Simulation summary

1. orthorhombic AlB<sub>2</sub>Cr<sub>2</sub> (Cmmm, orthorhombic): DFT (r2SCAN) DOS near E<sub>F</sub> (about ±0.2 eV) 0.496 states/eV per atom
2. K2NaGaP2 (Ibam): DFT (PBE) unit cell dimension a 6.648 Å, unit-cell parameter b 14.63 Å, c-axis lattice parameter 6.435 Å, volumetric mass density 2.471 g/cm3, average nearest-neighbor distance 2.804 Å, shortest bond length from P to its first coordination sphere 2.481 Å [experimental value: a = 6.613, b = 14.49, c = 6.401 Å (diffraction, on the paper's own axes), density = 2.521 g/cm³ (orthorhombic, X-ray density)]
3. orthorhombic bismuth vanadium tetraoxide (BiVO<sub>4</sub>) (Cmmm, orthorhombic): PET-OMAD-S (machine-learned potential) (remark: without LO-TO splitting) highest optical phonon frequency at Γ 655 cm⁻¹ [experimental value: BiVO4 (monoclinic, C2/c): highest zone-centre phonon = 825 cm⁻¹ (powder, Raman spectroscopy)]
4. orthorhombic HfSiTa (Pnma, orthorhombic): DFT (PBE) volume per atom 17.7 Å³/atom
5. orthorhombic GeNbSiZr (Pmm2, orthorhombic): DFT (PBE) heat of formation -0.42 eV/atom
6. SnGeSi2S8 (Pmmm): MACE-MPA-0 (machine-learned potential) volume per atom 20.3 Å³/atom
7. rhombohedral Al<sub>2</sub>CuIrSc<sub>4</sub> (R-3m, rhombohedral), biaxially strained by -0.5% in the (0001) plane: DFT (PBE) unit cell dimension a 4.666 Å, c-axis lattice parameter 23.01 Å, volumetric mass density 5.621 g/cm3, average nearest-neighbor distance 2.853 Å, shortest bond length from Sc to its first coordination sphere 2.849 Å, maximum first-shell Sc–neighbour separation r<sub>max</sub> 2.887 Å
8. tetragonal AlCu<sub>3</sub> (P4/mmm, tetragonal), uniaxially strained by -1.5% along [001]: PET-OMat-S (machine-learned potential) (remark: without LO-TO splitting) highest optical phonon frequency at Γ 284 cm⁻¹
9. orthorhombic CHf<sub>2</sub>N<sub>2</sub>V (Imm2, orthorhombic), biaxially strained by -3% in the (010) plane: DFT (r2SCAN) (remark: not the ground state; doubtful) calculated band gap 0.00 eV
10. MgInAlO4 (R3m), -2.4% uniaxial strain along [0001]: DFT (PBEsol) unit cell dimension a 3.310 Å, c-axis lattice parameter 24.57 Å, volumetric mass density 4.919 g/cm3, average nearest-neighbor distance 1.930 Å, shortest bond length from O to its first coordination sphere 1.829 Å, maximum first-shell O–neighbour separation r<sub>max</sub> 2.171 Å
11. ZrSi5N8 (R-3m), on the lattice of GeSi5N8: DFT (r2SCAN) calculated band gap 2.05 eV
12. InSrN (P42/mmc), on the lattice of LiSrN: PET-MAD-S 1.6 (machine-learned potential) single-crystal elastic constant C44 68.04 GPa, Hill-averaged Poisson ratio 0.279, longitudinal acoustic velocity (polycrystalline average) 5.888 km s⁻¹, isotropic aggregate V<sub>S</sub> 3.260 km s⁻¹, Debye temperature from elastic constants 412.4 K
13. orthorhombic AsMg<sub>3</sub>P (Pmm2, orthorhombic), biaxially strained by +1% in the (001) plane: PBE+D3 volume per atom 23.2 Å³/atom
14. h-boron nitride, uniaxially strained by +1.6% along [11-20]: rev-vdW-DF2 lowest optical-branch frequency at the BZ center (negative for an imaginary mode) 35.78 cm⁻¹
15. orthorhombic Al<sub>3</sub>B<sub>5</sub>N<sub>8</sub> (Pmm2, orthorhombic): rev-vdW-DF2 unit cell dimension a 2.706 Å, unit-cell parameter b 6.296 Å, c-axis lattice parameter 9.707 Å, volumetric mass density 2.481 g/cm3, average nearest-neighbor distance 1.527 Å, shortest bond length from Al to its first coordination sphere 1.696 Å
16. diyttrium triselenide (Y<sub>2</sub>Se<sub>3</sub>), nanosheet: DFT (PBE) unit cell dimension a 4.151 Å, average nearest-neighbor distance 2.815 Å, distance between the outermost atomic planes 6.482 Å
17. rhombohedral Li<sub>2</sub>NbO<sub>6</sub>Ta (R3, rhombohedral): GLLB-SC m<sub>h</sub>* (harmonic average over directions) 2.483 m_e
18. trigonal N<sub>6</sub>Nb<sub>3</sub>Ta<sub>2</sub>V (P3m1, trigonal), uniaxially strained by +2% along [1-100]: DFT (PBEsol) volume per atom 10.4 Å³/atom
19. hexagonal ReWS$_2$Se$_2$ (P$\bar{6}$m2, #187): PBE+D3(BJ) volume per atom 18.7 Å³/atom
20. rhombohedral GeSSeSn (R3m, rhombohedral): DFT (PBEsol) volume per atom 22.7 Å³/atom
21. monoclinic lithium tellurite (Li<sub>2</sub>TeO<sub>3</sub>) (C2/c, monoclinic), biaxially strained by -3.6% in the (001) plane: PBE+D3(BJ) unit cell dimension a 4.821 Å, unit-cell parameter b 9.199 Å, c-axis lattice parameter 13.45 Å, volumetric mass density 4.237 g/cm3, average nearest-neighbor distance 1.874 Å, shortest bond length from Li to its first coordination sphere 1.869 Å
22. InGaAl2N4 (P-42m), at 7.5 GPa: DFT (PBE) unit cell dimension a 4.537 Å, c-axis lattice parameter 4.528 Å, volumetric mass density 5.247 g/cm3, average nearest-neighbor distance 1.934 Å, shortest bond length from In to its first coordination sphere 2.103 Å, maximum first-shell In–neighbour separation r<sub>max</sub> 2.103 Å
23. Ba2ZrPbO6 (Fm-3m), -0.75% biaxial strain in the (111) plane: r2SCAN+rVV10 calculated direct band gap 2.807 eV
24. MgGeN2 (P3m1): DFT (r2SCAN) lowest optical-branch frequency at the BZ center (negative for an imaginary mode) 166.0 cm⁻¹
25. monoclinic GeSiZr (P2, monoclinic), pressure: 8 GPa: DFT (r2SCAN) unit cell dimension a 5.080 Å, unit-cell parameter b 8.625 Å, c-axis lattice parameter 5.147 Å, volumetric mass density 6.497 g/cm3, average nearest-neighbor distance 2.653 Å
26. rhombohedral cesium triiodogermanate, biaxially strained by +1% in the (11-20) plane: DFT (PBEsol) CBM effective mass 0.22 m_e
27. orthorhombic Co<sub>9</sub>Cu (Amm2, orthorhombic): DFT (PBEsol) DOS near E<sub>F</sub> (about ±0.2 eV) 0.808 states/eV per atom, spin polarization near the Fermi level -59.90 %, highest spin magnetic moment among all atomic sites 1.624 μB
28. monoclinic NiPd<sub>3</sub>Ru<sub>2</sub>Si<sub>3</sub> (Pm, monoclinic): SevenNet-l3i5 (machine-learned potential) Voigt–Reuss–Hill shear modulus 49.43 GPa, isotropic Young's modulus in the Voigt–Reuss–Hill (VRH) scheme 137.8 GPa, Hill-averaged Poisson ratio 0.394, longitudinal acoustic velocity (polycrystalline average) 5.630 km s⁻¹, isotropic aggregate V<sub>S</sub> 2.352 km s⁻¹, Debye temperature from elastic constants 330.9 K
29. monoclinic N<sub>5</sub>NbTi<sub>2</sub>Zr<sub>2</sub> (C2/m, monoclinic), biaxially strained by -1% in the (001) plane: PET-MAD-S 1.6 (machine-learned potential) volume per atom 10.7 Å³/atom
30. tetragonal CaO<sub>6</sub>PbTi<sub>2</sub> (I-42m, tetragonal): SCAN (remark: doubtful) m<sub>h</sub>* (harmonic average over directions) 1.199 m_e
31. rhombohedral AsBInP (R3m, rhombohedral): revPBE+D3 DOS near E<sub>F</sub> (about ±0.2 eV) 0.216 states/eV per atom, Fermi velocity averaged over the Fermi surface 4.027 10⁵ m/s
32. KLaZrNbO6 (F-43m): DFT (PBEsol) DOS near E<sub>F</sub> (about ±0.2 eV) 0.240 states/eV per atom